## KNa4Cl5 (#71)
HSE06 results
average volume per atom: 24.6 Å^3/atom

## carbon dioxide (#60), ε_biax = -0.75% in the (100) plane
rVV10 results
average volume per atom: 14.1 Å^3/atom
experimental value: unstrained CO2 (Pa-3): volume = 14.82 Å³/atom (150 K, diffraction)

## Nb3Ni4 (I4/mmm), -1.5% biaxial strain in the (110) plane
r2SCAN results
cell parameter a: 3.153 Å
lattice parameter c: 19.08 Å
mass density: 8.995 g/cc
average nearest-neighbour interatomic distance: 2.544 Å
shortest Nb nearest-neighbour distance: 2.540 Å
longest Nb–X distance (X = first-shell neighbor): 3.153 Å

## Cu2GeO3 (#8)
SOGGA11 results
mean density of states in a window of roughly ±0.4 eV centred on EF: 0.407 states/eV per atom

## GeH3BrClF (#62)
r2SCAN+D3(BJ) results
mh* (harmonic average over directions): 2.629 m0

## Mn3O (#182), at the lattice parameters of Mn3N
rMS-RPBEl results
remark: doubtful: the cells may be in different spin or electronic states, so their differences needn't come from the stated change
mean density of states in a window of roughly ±0.2 eV centred on EF: 0.995 states/eV per atom
spin polarization ratio near the Fermi energy: 27.17 %
max. atomic spin moment ms: 1.705 μ_B

## SnGe2C3Si2 (#1), ε_biax = +1.2% in the (001) plane
PET-OMat-S (machine-learned potential) results
E_strain: 3.129 meV atom⁻¹
mean biaxial stress (tension positive): 2.787 GPa

## Zr7W6O30 (#143), at the lattice parameters of Ti7W6O30
r2SCAN results
lowest zone-center optical phonon frequency (negative if imaginary): 46.23 1/cm